DFT results

## MnGe(P2O7)2 (P1)
r2SCAN+U results
largest local moment: 2.57 μ_B
magnetization: 0.00 T
ferromagnetic stabilization energy relative to the lowest competing magnetic order: -1 meV per magnetic atom

## Th3CoPd2 (P2_1/m)
r²SCAN results
magnetic moment: 0.00 Bohr magnetons per atom

## Cd(OH)Cl (cadmium hydroxide chloride) (P6_3mc)
r2SCAN+D4 results
formation energy from the elements: -1.32 eV atom⁻¹
measured: formation enthalpy -498 kJ/mol, or -1.29 eV/atom (powder, 298 K, observed value from the National Bureau of Standards thermochemical tables)

## ZrMo2N (P4/nmm)
r²SCAN results
spin polarization of the current (negative for minority spin): 0.00 %
lowest intraband plasma frequency over all polarization directions: 2.74 eV
maximum directional plasma frequency ωp,max: 4.70 eV
resistivity–MFP product: 14.7 10⁻¹⁶ Ω m²
ρ0λ along the optimal transport axis: 11.9 10⁻¹⁶ Ω m²
highest ρλ among the transport axes: 27.3 10⁻¹⁶ Ω m²

## BaTiSi3O9 (P-6c2)
G0W0@r2SCAN, before the exciton results
calculated G0W0 band gap without excitonic effects: 6.21 eV

## BaAl2Sb2O7 (R32)
r²SCAN results
density: 4.39 g/cm³
E_compound − E_competing phases: 2 meV atom⁻¹
cohesion energy: 5.40 eV atom⁻¹

## LiAlTe2 (I-42d)
B3LYP results
V/N: 31.1 A^3/atom

## BiMg2InN4 (Pmn21)
r²SCAN results
bulk modulus B0: 120 GPa

## GaSiO3 (P-31m), temperature: 600, mass of: Ga, mass: 27.0
Boltzmann equation in r2SCAN, with Ga's mass set to 27 results
directionally averaged κL at 600 K from the r2SCAN phonon BTE with one element's mass altered: 24.34 W/m-K
phonon thermal conductivity κph in the highest-κ direction at 600 K, from the Boltzmann equation with r2SCAN and a modified mass for one element: 29.93 W/m-K
lattice thermal conductivity along the least conductive direction at 600 K (BTE, r2SCAN, one element's atomic mass modified): 13.14 W/m-K
lattice thermal conductivity anisotropy κ_max/κ_min at 600 K with one element's mass changed (BTE, r2SCAN): 2.28
direction-averaged κL at 600 K without isotope scattering (r2SCAN phonon BTE, modified atomic mass for one element): 24.42 W/m-K
average frequency-normalised phonon broadening at 600 K from Boltzmann transport in r2SCAN with a modified mass for one element: 1.50 %

## BaY2ZnO5 (Pnma)
HSE06 results
calculated E_gap: 4.75 eV

## SbS2 (C2/m)
r2SCAN+rVV10 results
V/N: 23.9 A^3/atom

## Ba2Pd7 (R-3m)
r²SCAN results
bulk modulus B0: 98 GPa